[DFT-PBEsol] TiNbCN (space group R3m, #160): average volume per atom = 10.2 Å³/atom
[PET-OMAD-S (machine-learned potential)] GeCSi4N8 (space group R3m, #160): elastic constant C44 = 94.77 GPa, polycrystalline Poisson's ratio ν (Hill average) = 0.230, Vickers hardness predicted by an empirical model = 20.96 GPa, longitudinal sound velocity v_l (polycrystalline) = 9.589 km s⁻¹, aggregate shear-wave velocity V_S = 5.676 km s⁻¹, elastic Debye temperature θ_D = 917.0 K
[DFT-PBE] zinc selenide ZnSe (space group P6_3mc, #186), lattice parameters set to ZnS values: bulk modulus = 109 GPa; vs lab value: unstrained ZnSe (F-43m): bulk modulus = 64.57 GPa
[DFT-PBEsol] gold cobalt bismuth oxide AuCo2BiO4 (space group C2/m, #12), -3% biaxial strain parallel to (001), zero out-of-plane strain: computed VBM–CBM gap = 0.00 eV
[DFT (LDA)] vacancy-ordered double perovskite Cs2PdCl6: computed VBM–CBM gap = 1.35 eV
[DFT-PBE] barium lead tin oxide BaPb2Sn3O9 (space group P4/mmm, #123), +1% biaxial strain parallel to (001): E(ε) − E(0) = 2.203 meV per atom, average in-plane normal stress (+ tensile, − compressive) = 2.694 GPa
[PET-MAD-S 1.6 (machine-learned potential)] VTa2CN2 (space group P3m1): elastic constant C44 = 174.6 GPa, polycrystalline Poisson's ratio ν (Hill average) = 0.201, longitudinal sound velocity v_l (polycrystalline) = 6.805 km s⁻¹, aggregate shear-wave velocity V_S = 4.165 km s⁻¹, elastic Debye temperature θ_D = 629.1 K
[DFT-PBE] GeScInSe4 (space group I-4m2, #119): DOS within ~0.2 eV of E_F = 0.238 states/eV per atom
[revTPSS] LuPb2VO6 (space group P4/mmm) (remark: doubtful: it includes the strain energy of another functional's geometry): enthalpy of formation = -2.01 eV per atom
[DFT (r2SCAN)] ordered Ge0.375Si0.625 (space group Cm, #8), ε_[100] = +1.5%, uniaxial: average volume per atom = 21.3 Å³/atom
[PET-OMAD-S (machine-learned potential)] zirconium nitride Zr3N (space group R-3c, #167), -2.25% biaxial strain parallel to (0001), zero out-of-plane strain: lowest optical-branch frequency at the BZ center (negative for an imaginary mode) = 113.8 cm⁻¹
[DFT (r2SCAN)] HfZrTi2Mo2N6 (space group Pm), -1% biaxial strain in the (001) plane: DOS within ~0.4 eV of E_F = 0.302 states/eV per atom, E(ε) − E(0) = 3.223 meV per atom, average in-plane normal stress (+ tensile, − compressive) = -4.684 GPa
[DFT-PBE] intermetallic BaCu (space group Pm-3m, #221): enthalpy of formation = 0.06 eV per atom
[DFT-PBEsol] ordered Ge0.4Si0.6 (space group C2/m, #12), -2% biaxial strain parallel to (001): average volume per atom = 20.6 Å³/atom
[PET-MAD-S 1.6 (machine-learned potential)] gallium aluminum nitride Ga2AlN3 (space group Cm, #8), +3% [100] uniaxial strain, lateral dimensions fixed: E(ε) − E(0) = 10.89 meV per atom, σ (uniaxial, tension positive) = 10.16 GPa
[DFT-PBE] cadmium mercury beryllium selenide CdHgBe3Se5 (space group Imm2, #44), ε_[100] = -1.2%, uniaxial: computed E_g (direct) = 1.102 eV
[PW91] α-Al: DOS within ~0.2 eV of E_F = 0.390 states/eV per atom, mean Fermi speed = 15.03 10⁵ m/s
[DFT (LDA)] intermetallic MnWCoNi (space group Fmmm, #69), +0.75% biaxial strain parallel to (001): longest W–neighbour distance in the first coordination sphere = 2.737 angstrom, relative change in the (001) interplanar spacing = -0.520 %
[DFT-PBE] Mg3Hg2ZnTe6 (space group P3m1): enthalpy of formation = -0.57 eV per atom
[DFT-PBEsol] Li2SbNbO6 (space group R-3, #148): harmonic mean of the directional hole effective masses = 2.176 m_0, Voigt–Reuss–Hill shear modulus = 99.87 GPa, Young's modulus E in the Hill approximation = 244.6 GPa, elastic constant C11 = 271.3 GPa, elastic constant C12 = 54.40 GPa
[DFT-PBEsol] intermetallic NiCuAl2 (space group P4/mmm, #123), ε_[001] = +1%, uniaxial: DOS within ~0.2 eV of E_F = 0.221 states/eV per atom, mean Fermi speed = 9.227 10⁵ m/s, E(ε) − E(0) = 0.226 meV per atom, σ (uniaxial, tension positive) = 0.605 GPa
[rSCAN] cubic perovskite RbCaF3: average volume per atom = 17.5 Å³/atom; vs lab value: volume = 17.56 Å³/atom (diffraction)
[GW (G₀W₀@PBEsol)] ordered Al0.75In0.25P (space group Amm2, #38): computed E_g (direct) = 2.131 eV
[DFT-PBEsol] MoReS2Te2 (space group Imm2), +2% biaxial strain in the (010) plane: DOS within ~0.4 eV of E_F = 0.405 states/eV per atom, E(ε) − E(0) = 6.302 meV per atom, average in-plane normal stress (+ tensile, − compressive) = 2.235 GPa
[HSEsol] Sb2Te3 (space group R-3m, #166), +2% biaxial strain parallel to (0001) (remark: doubtful: the step to a band edge, which was taken from another method's bands, may not hold here): computed VBM–CBM gap = 0.00 eV; vs lab value: unstrained Sb2Te3 (layered quintuple-layer structure, R-3m): band gap = 0.2 eV (scanning tunneling spectroscopy)
[revTPSS] ordered GeS0.375Se0.375Te0.25 (space group Pm, #6): electron effective mass m* = 0.27 m_0
[DFT-PBE] zirconium sulfide ZrS2 (space group P4_2/nmc, #137): computed VBM–CBM gap = 0.78 eV; vs lab value: ZrS2 (1T, P-3m1): band gap = 1.68 eV
[DFT-PBE] ScMn6P4 (space group P-6m2): largest on-site spin moment = 1.980 μB
[DFT-PBEsol] platinum bismuth antimonide Pt4Bi7Sb (space group R3, #146), -0.8% biaxial strain parallel to (0001): DOS within ~0.4 eV of E_F = 0.341 states/eV per atom, E(ε) − E(0) = 1.060 meV per atom, average in-plane normal stress (+ tensile, − compressive) = -0.969 GPa
[DFT (r2SCAN)] GeSiN2O (space group Cm, #8), -0.75% biaxial strain parallel to (100): average volume per atom = 12.8 Å³/atom
[DFT (r2SCAN)] zirconium titanium platinum silicide ZrTi6PtSi8 (space group Pm, #6), P = 7.5 GPa: longest Pt–neighbour distance in the first coordination sphere = 2.776 angstrom, relative change in volume ΔV/V_0 = -4.538 %
[DFT-PBEsol] GeSiO4 (space group C2221), +1% uniaxial strain along [001]: harmonic mean of the directional hole effective masses = 2.569 m_0, E(ε) − E(0) = 0.076 meV per atom, σ (uniaxial, tension positive) = 0.415 GPa